formula, symmetry, functional, volume [Å^3/atom], expt.
A15 Zr3Au, Pm-3n, PET-OMat-S (machine-learned potential), 21.2, volume 20.64 Å³/atom (diffraction)
monoclinic BaSnP₂O₈, "C2/m, no. 12", MACE-MPA-0 (machine-learned potential), 14.9, "volume 14.13 Å³/atom (293 K, diffraction)"